First-principles data

At the SevenNet-0 (machine-learned potential) level, ScPdAg [Cmcm] shows an atomic volume of 17.9 Å³/atom.
At the HSE level, a (101̄0)-oriented surface of trigonal Zn₆S₅Se [P31m, No. 157] (17.2 Å slab) shows a theoretical band gap of 3.37 eV.
According to HSE, tetragonal ZnCd₄S₅ [I4̄, No. 82] has a density of 4.617 g cm⁻³, a mean NN distance of 2.452 Å, a unit-cell edge length a of 9.159 Å, a unit cell dimension c of 5.791 Å and a mean nearest-neighbour (NN) distance of sulfur for a coordination number of 4 of 2.510 Å.
At the r²SCAN level, Sb substituting for Bi in PtBiSe [P213] (1 in 8) shows a density of states within about 0.4 eV of the Fermi energy of 0.409 states/eV per atom.
According to GW (G0W0@r2SCAN), an Oᵢ[0] center in orthorhombic Mg₂AgF₅ [Cmcm, No. 63] (supercell size: 48 atoms) (remark: doubtful) has a theoretical largest energy gap near the Fermi level of 4.246 eV.
At the GGA-PBEsol level, a Cᵢ[0] center in trigonal Hf₅NbAl₂C₄ [P3m1, No. 156] (supercell size: 36 atoms, reference: pure elements) shows an E_f of 0.64 eV.
At the r2SCAN-L level, a Si_{Ge}[0] center in orthorhombic Si₃C₂Ge [Pmn2₁, No. 31] (supercell size: 24 atoms, reference: pure elements) (remark: doubtful: it includes the strain energy of another functional's geometry) shows an E_f of -0.19 eV.
According to GGA-PBEsol, a (110)-oriented surface of tetragonal FePt₄Ni₄ [I4/mmm, No. 139] (11.1 Å slab) has a density of states within about 0.2 eV of the Fermi energy of 1.064 states/eV per atom, a spin polarization near EF of -39.76 % and a maximum local spin moment of 2.980 μB.
At the r2SCAN+SOC level, tetragonal Au₂CuAg₅ [I4/mmm, No. 139] (remark: doubtful: it includes the strain energy of another functional's geometry) shows a heat of formation of -0.01 eV/atom.
According to r2SCAN+rVV10, a (100)-oriented surface of tetragonal Be₂Zn₃SSe₄ [I4̄m2, No. 119] (7.6 Å slab) has a surface energy of 0.56 J/m2.
According to r²SCAN, CsCl-type RhIn [Pm3̄m, No. 221] has a density of states within about 0.4 eV of the Fermi energy of 0.476 states/eV per atom.
According to r²SCAN, a (010)-oriented surface of monoclinic Cu₂GeO₃ [Cc, No. 9] (15.9 Å slab) (remark: doubtful: the gap is so narrow that the bands may be crossed or inverted) has a theoretical minimum direct band gap of 0.263 eV.
At the GFN1-xTB (tight binding) level, a Pt_{Nb} center (12-fold site) in tetragonal Nb₅Se₄ [I4/m, No. 87] (Pt doping level: 20%) (remark: doubtful: it relaxed to a cell whose proportions differ from the given one's by over 8%) shows a density of states within about 0.4 eV of the Fermi energy of 1.335 states/eV per atom.
At the HISS level, trigonal HgZn₂Se₂Te [P3m1, No. 156] shows a theoretical band gap of 1.22 eV.
According to PBEsol+DMFT, Ca substituting for Sr (site 1 of 2) in Sr3Zr2RuO9 [P4/mmm] (1 in 6) has a max. long-lived d moment (PM state) of 1.515 μB and a largest instantaneous d-shell magnetic moment of 1.966 μB.
At the GGA-PBEsol level, a V_{Li}[0] center in monoclinic lithium chromium diphosphate (LiCrP₂O₇) [P2₁, No. 4] (supercell size: 44 atoms) shows a net spin magnetic moment per cell of 11 μB and a maximum local spin moment of 2.380 μB.
According to WC, a Ga_{Ti} center in tetragonal dititanium carbide (Ti₂C) [I4₁/amd, No. 141] (1 of 16 replaced) has a density of states within about 0.4 eV of the Fermi energy of 0.569 states/eV per atom.
According to HSE, a V_{Sn}[0] center in monoclinic ZnAl₂SnN₄ [Pm, No. 6] (supercell size: 32 atoms) has a net spin magnetic moment per cell of 4 μB and a maximum local spin moment of 0.790 μB.
According to HSE, the (010) surface of Mg2CdZnSe4 [Cm] (6.3 Å film) has a mean NN distance of 2.489 Å, a height difference between the highest and lowest nuclei in the film of 4.667 Å and a shortest interatomic distance of 2.379 Å.
At the BEEF-vdW level, monoclinic Ta₂SnTe₆ [C2/m, No. 12] shows a density of states within about 0.4 eV of the Fermi energy of 0.536 states/eV per atom.
At the HSE12 level, Co substituting for Al (site 3 of 3) in FeAl6 [Cmcm] (1 in 24) shows a density of states within about 0.4 eV of the Fermi energy of 0.198 states/eV per atom.
According to HSE, Li4La3SbO8 [I4mm] has a theoretical band gap of 1.27 eV.
At the HISS level, trigonal HgZn₃Se₄ [P3m1, No. 156] shows an electron effective mass of 0.12 m_0.
At the DD-RSH-CAM level, Mo substituting for Cd in zinc-blende CdTe [F-43m] (1 in 16) (remark: doubtful: a missing or small moment may come from starting with too little spin, or none) shows a theoretical largest energy gap near the Fermi level of 0.870 eV, a theoretical energy of the lowest unoccupied state relative to the highest occupied state of 0.335 eV, a net spin magnetic moment per cell of 2 μB and a maximum local spin moment of 2.486 μB. Measurements on undoped CdTe (sphalerite, F-43m) find a band gap of 1.5 eV (at Γ).
According to SCAN, CaBiSbO6 [P312] has a heat of formation of -1.78 eV/atom.
At the r²SCAN level, a V_{O}[0] center (next to 1 Ga) in monoclinic ScInGa₂O₆ [Cm, No. 8] (supercell size: 30 atoms) shows a theoretical largest energy gap near the Fermi level of 1.375 eV and a theoretical energy of the lowest unoccupied state relative to the highest occupied state of 1.375 eV.
According to r²SCAN, tetragonal Tl₂HgGeTe₄ [I4̄2m, No. 121] has an atomic volume of 32.9 Å³/atom. Measurements on it find a volume of 30.85 Å³/atom (175 K, diffraction).
At the BEEF-vdW level, Y3VO6 [R-3] shows a maximum local spin moment of 1.858 μB.
According to r²SCAN, Fe2GaB2 [Cmmm] has a unit-cell edge length a of 2.915 Å, a unit-cell edge length b of 10.89 Å, a unit cell dimension c of 2.886 Å, a density of 7.363 g cm⁻³, a mean NN distance of 2.001 Å and a mean nearest-neighbour (NN) distance of gallium for a coordination number of 2 of 2.253 Å.
According to MACE-MPA-0 (machine-learned potential), CrTi2MoN4 [P3m1] (remark: without LO-TO splitting) has a top zone-centre optical mode of 549 1/cm.
According to GGA-PBEsol, monoclinic CdSbP [C2, No. 5] has a bulk modulus of 40 GPa.
According to GGA-PBEsol, triclinic CuPbF₆ [P1̄, No. 2] has a unit-cell edge length a of 5.362 Å, a unit-cell edge length b of 5.371 Å and a unit cell dimension c of 5.601 Å.